Computed values

PBE+D3 predicts that zinc-blende InAs [F-43m] (remark: without LO-TO splitting) has a top zone-centre optical mode of 209 cm^-1. Experiment gives InAs (F-43m) a highest zone-centre phonon of 217 cm⁻¹ (at room temperature, by Raman scattering).

PBE+D3 predicts that CoP2 [P21/c] has a mean atomic volume of 13 A^3/atom.

optB88-vdW gives tephroite (manganese orthosilicate) (remark: in its own antiferromagnetic order) a net spin moment of 0.0 μ_B/atom.

r²SCAN+D4 predicts that Y3Fe5O12 (YIG) [#230] has a formation energy per atom of -2.6 eV per atom. In the lab, Y3Fe5O12 (Ia-3d) shows a formation enthalpy of -4980 kJ/mol (cubic garnet, powder, 298 K, oxide melt drop solution calorimetry).

PBE0 predicts that phase II cesium nitrate has a unit-cell edge length a of 11.069 Å and a c-axis lattice parameter of 7.833 Å. When it is measured, a = 10.95, c = 7.716 Å (II (trigonal), 298 K).

hybrid DFT (HSE06) predicts that omeiite (OsAs2) [#58] has a formation energy per atom of -0.4 eV per atom.

BLYP gives γ-silver iodide a formation energy per atom of -0.4 eV per atom. In the lab, it shows a formation enthalpy of -14.91 kcal/mol (zinc blende (γ)).

B3LYP gives LiSrAl3N4 (strontium lithium nitridoaluminate) [#2] a formation energy per atom of -1.4 eV per atom.

BEEF-vdW gives Co2MnGe [#225] a unit-cell edge length a of 5.754 Å. As measured, Co2MnGe (Fm-3m) has a = 5.748 Å.

HSEsol gives GdMnO3 (gadolinium manganite) [#62] a calculated min. direct gap of 2.06 eV.

revPBE+D3 predicts that Pb2VO2(SeO3)2Cl [#4] (remark: D3 may have made this false) has a formation energy per atom of -1.3 eV per atom.

RPA predicts that chalcopyrite cadmium germanium arsenide [#122] (on the r2SCAN+rVV10 structure) has a compression modulus of 66 GPa. Experiment gives CdGeAs2 (I-42d) a bulk modulus of 69.9 GPa (from the measured elastic constants of Hailing et al. 1982).

B3LYP gives NiWO4 [P2/c] a calculated electronic band gap of 4.2 eV. Experiment gives it a band gap of 2.97 eV (wolframite).

DFT-LDA predicts that CeRu2Si2 [#139] has a spin moment of cerium of 0.00 Bohr magnetons.

OFR2 predicts that hcp Ho [P63/mmc] has a unit-cell edge length a of 3.572 Å and a c-axis lattice parameter of 5.533 Å. Experiment gives Ho (P63/mmc) a = 3.576, c = 5.617 Å (hcp, 293 K).

MS2 gives CaSiN2 (calcium silicon nitride) [#61] a unit-cell edge length a of 5.108 Å, a lattice parameter b of 10.172 Å and a c-axis lattice parameter of 14.817 Å. Experiment gives it a = 5.123, b = 10.207, c = 14.823 Å (150 K, X-ray diffraction, on the paper's own axes).